Calculated properties

Compound & Space group & System & experiment & Method & Remark & Result \\
\hline
Si$_2$CN$_4$ & Aea2 & +1.2% (001) biaxial strain & - & GGA-PBEsol & - & longest Si–X distance (X = first-shell neighbor) 1.747 Å; strain along the (001) plane normal -0.679 % \\
titanium(IV) selenide & Fm$\bar{3}$m & under an applied pressure of 2 GPa & - & GGA-PBE & - & magnetic moment 0.12 μ_B/atom \\
TiCoSi & P$\bar{6}$2m & uniaxially strained by +1% along [1$\bar{1}$00] & - & GGA-PBEsol & - & V/N 12.6 Å^3/atom \\
gamma-silver monoiodide & - & -1.5% (001) biaxial strain & unstrained AgI (zincblende, F-43m): band gap 2.8 eV & GW (G₀W₀@PBE) & - & calculated bandgap energy 2.30 eV \\
SiAl6 & C2/m & on the lattice of GaAl6 & - & GGA-PBE & - & calculated bandgap energy 0.00 eV \\
Sc3AlN4 & R-3m & -1.5% uniaxial strain along [11-20], other dimensions held & - & GGA-PBE & - & energy relative to the unstrained structure 3.391 meV/atom; uniaxial stress σ (positive in tension) -6.537 GPa \\
Ru3IrO8 & P2/m & +4.5% shear strain between [100] and [001] & - & GGA-PBE & - & calculated bandgap energy 0.00 eV \\
Hf$_2$GeTiO$_8$ & P$\bar{4}$m2 & - & - & GGA-PBE & - & cell length a 3.480 Å; lattice parameter c 10.69 Å; calculated density 7.768 g/cm3; mean NN distance 1.969 Å \\
BaSrHfTiO$_6$ & Pmm2 & - & - & PW91 & - & electron band mass 0.65 m_0 \\
platinum disulphide & P$\bar{3}$m1 & uniaxially strained by +1.6% along [1$\bar{1}$00] & PtS2 (P-3m1): highest zone-centre phonon 343 cm⁻¹ (film, Raman) & GFN1-xTB (tight binding) & without LO-TO splitting & highest optical phonon frequency at Γ 449 1/cm \\
MnCoSb4 & P2/m & +2% uniaxial strain along [100], other dimensions held & - & GGA-PBEsol & - & mean NN distance 2.552 Å; smallest first-neighbour distance of manganese 2.605 Å; longest Mn–X distance (X = first-shell neighbor) 2.628 Å \\
zinc-blende CdSe & F-43m & - & CdSe (P63mc): volume 28.05 Å³/atom (diffraction) & PBE+D4 & - & V/N 28.9 Å^3/atom \\
Ge$_3$C & P3m1 & (10$\bar{1}$0) plane strained biaxially by +2.4%, remaining dimensions unchanged & - & GGA-PBEsol & - & mean NN distance 2.163 Å; smallest first-neighbour distance of carbon 2.009 Å; longest C–X distance (X = first-shell neighbor) 2.206 Å \\
In$_2$SiF$_6$ & Fm$\bar{3}$m & - & - & LDA & - & V/N 14.8 Å^3/atom \\
MoO3 & - & sheet, -0.75% biaxial strain in its plane & - & PBE+SOC & - & CBM depth below vacuum 6.66 eV \\
Cd$_3$S$_2$Te & P3m1 & - & - & CHGNet 0.3.0 (machine-learned potential) & - & V/N 29.2 Å^3/atom \\
Mn$_2$ZrTiO$_6$ & R3 & (0001) plane strained biaxially by +3.6%, remaining dimensions unchanged & - & LDA+U & not the ground state & maximum site-projected spin moment 4.606 μB \\
SbBP$_2$ & P3m1 & under an applied pressure of 1.5 GPa & - & rSCAN & - & average DOS within approximately ±0.4 eV of the Fermi level 0.257 states/eV per atom \\
CaSbSe$_3$ & R$\bar{3}$ & - & - & PBE+D3(BJ) & - & ΔE$_f$ -0.76 eV/atom \\
CaCdZnS$_3$ & P3m1 & - & - & MACE-MPA-0 (machine-learned potential) & without LO-TO splitting & highest optical phonon frequency at Γ 313 1/cm \\
blue gold (AuIn$_2$) & - & - & Debye temperature 187 K (CaF2 type, calorimetric, from 1.4-4.2 K heat capacity, low-temperature calorimetry) & PET-MAD-S 1.6 (machine-learned potential) & - & speed of sound (longitudinal, polycrystalline) 2.893 km/s; polycrystalline shear wave velocity 1.233 km/s; Debye temperature derived from elastic moduli 144.5 K \\
YAl$_2$N$_3$ & Cmc2$_1$ & uniaxially strained by -2% along [010] & - & GGA-PBEsol & - & longest Y–X distance (X = first-shell neighbor) 2.400 Å; strain averaged over the two transverse directions 0.700 % \\
SrZrO3 & Pnma & - & formation enthalpy -1767.3 kJ/mol (298 K) & SevenNet-l3i5 (machine-learned potential) & - & ΔE$_f$ -3.25 eV/atom \\
alpha-FeSO4 & Cmcm & +2.4% uniaxial strain along [100] & unstrained FeSO4 (CrVO4 type, Cmcm): ordered moment 4.1 μB (for Fe) & PBE+U & - & maximum site-projected spin moment 3.616 μB \\